| Crystal | Space group | System | lab value | Functional | Remark | Result |
|---|---|---|---|---|---|---|
| Pt2Pd4GeSi2 | No. 38 | - | - | DFT (PBE) | - | volume 15.0 Å³/atom |
| AuGaOS | No. 156 | at the lattice parameters of AgGaOS | - | PW91 | doubtful | mean Fermi velocity 2.414 10⁵ m/s |
| W2TaSnS8 (tungsten tantalum tin sulfide) | No. 187 | - | - | rev-vdW-DF2 | - | density of states within about 0.4 eV of the Fermi level 0.242 states/eV per atom |
| D023 zirconium trialuminide | - | at 7.5 GPa | ZrAl3 (I4/mmm) at ambient pressure: volume = 17.34 Å³/atom (diffraction) | PET-OMAD-S (machine-learned potential) | - | volume 15.9 Å³/atom |
| Pb3ZrSn2O9 (lead zirconium tin oxide) | No. 25 | - | - | r2SCAN+rVV10 | - | electron effective mass 0.41 m_e |
| AuCuSn2 intermetallic | No. 164 | +3% uniaxial deformation along [0001], cell otherwise fixed | - | optB88-vdW | - | calculated band gap 0.00 eV |
| GeSi2N4 | No. 6 | (001)-plane biaxial strain: +0.8% | - | DFT (PBE) | - | electron effective mass 0.40 m_e |
| CaSbCl | No. 69 | - | - | DFT (PBE) | - | formation energy -1.28 eV/atom |
| Si3C2Ge | No. 156 | - | - | DFT (r2SCAN) | - | lattice constant a 3.261 Å; lattice constant c 8.547 Å; density 3.816 g/cm³; mean distance to the nearest neighbour 1.967 Å |
| K2CuFeBr6 (potassium copper iron bromide) | No. 123 | - | - | DFT (PBE) | - | volume 28.7 Å³/atom |
| Ba2CeMoO6 (barium cerium molybdenum oxide) | No. 123 | - | - | DFT (PBEsol) | - | density of states within about 0.2 eV of the Fermi level 0.325 states/eV per atom |
| t-hafnia | - | (001)-plane biaxial strain: -3.6% | unstrained HfO2 (phase not stated): band gap = 5.5 eV (bulk) | DFT (PBEsol) | - | calculated band gap 4.46 eV |
| copper(I) oxide | No. 224 | - | electron mass = 0.99 m_e (cuprite, polaron mass, uncorrected) | PBEsol+D3(BJ) | - | electron effective mass 0.91 m_e |
| β-manganese dioxide | No. 136 | - | band gap = 0.26 eV (β) | r2SCAN+rVV10 | - | calculated band gap 0.29 eV |
| SnHfO2S | P4/mmm | - | - | DFT (PBE) | - | electron effective mass 0.14 m_e |
| Li2TaNbO6 (lithium tantalum niobium oxide) | No. 148 | (0001)-plane biaxial strain: +2.4% | - | DFT (PBEsol) | - | hole mass (harmonic mean over directions) 1.855 m_e; energy relative to the unstrained cell 8.419 meV/atom; mean in-plane stress, positive in tension 5.503 GPa |